Mg4LaCd (P4/mmm)
functional: AM05
calculated VBM–CBM gap: 0.00 eV

cubic CoFeVGe (F-43m), on the lattice of VFeCoSi
functional: DFT (PBEsol)
average distance from each atom to its closest neighbor: 2.419 Å
average Ge-site bond length (8 nearest neighbors): 2.419 Å

tetragonal PtRh2Ir (I-4m2)
functional: r2SCAN+SOC
atomic volume: 14.2 Å³/atom

monoclinic ordered Zn0.5Cd0.25Hg0.25S0.75Se0.25 (Pm)
functional: r2SCAN meta-GGA
atomic volume: 23.2 Å³/atom

cubic CdRhIrTi (F-43m)
functional: PET-OMat-S (machine-learned potential)
remark: without LO-TO splitting
highest-frequency Γ mode without LO–TO splitting: 198 cm^-1

orthorhombic ordered Sn0.125Si0.875 (Amm2), +1.5% uniaxial strain along [001]
functional: HSE06 hybrid DFT
calculated direct band gap: 0.956 eV

rhombohedral ordered Ga0.2Al0.8P0.6As0.4 (R3m)
functional: MACE-MPA-0 (machine-learned potential)
enthalpy of formation: -0.54 eV atom⁻¹

orthorhombic GaPt2Ca2 (Immm), on the lattice of Ca2Pt2Sn
functional: PET-MAD-S 1.6 (machine-learned potential)
remark: without LO-TO splitting
highest-frequency Γ mode without LO–TO splitting: 201 cm^-1

ZnAl2Se4 (P-42m), -0.75% uniaxial strain along [110]
functional: DFT-LDA
atomic volume: 22.6 Å³/atom
measured: unstrained ZnAl2Se4 (I-4): volume = 23.58 Å³/atom (diffraction)

monoclinic ScS2 (C2/m), on the lattice of LuS2
functional: PBEsol+SOC
calculated direct band gap: 1.596 eV

trigonal Sc2H2IBr3 (P3m1)
functional: PET-MAD-S 1.6+D3(BJ) (machine-learned potential)
polycrystalline shear modulus in the Voigt-Reuss-Hill approximation: 22.20 GPa
E_Hill: 54.95 GPa
second-order elastic constant C11: 120.9 GPa
second-order elastic constant C12: 32.47 GPa
second-order elastic constant C13: 6.39 GPa
second-order elastic constant C33: 38.71 GPa

Ta9Sn2Pb (C2/m), -3.6% biaxial strain in the (100) plane, other dimensions held
functional: PET-OMAD-S (machine-learned potential)
elastic strain energy: 68.44 meV per atom
⟨σ_∥⟩ (tension positive): -18.09 GPa

MgTiZn2 (Fm-3m)
functional: r2SCAN meta-GGA
atomic volume: 15.9 Å³/atom

Rb2CaMgF6 (Fm-3m)
functional: HSE06 hybrid DFT
calculated VBM–CBM gap: 9.22 eV

monoclinic ordered Hg0.5Cd0.5Se0.75Te0.25 (Pm), +1.5% biaxial strain in the (100) plane, other dimensions held
functional: Stillinger-Weber (force field)
elastic strain energy: 4.691 meV per atom
⟨σ_∥⟩ (tension positive): 1.664 GPa

tetragonal CuRh2Ti (P4/mmm)
functional: HSE06 hybrid DFT
calculated VBM–CBM gap: 0.00 eV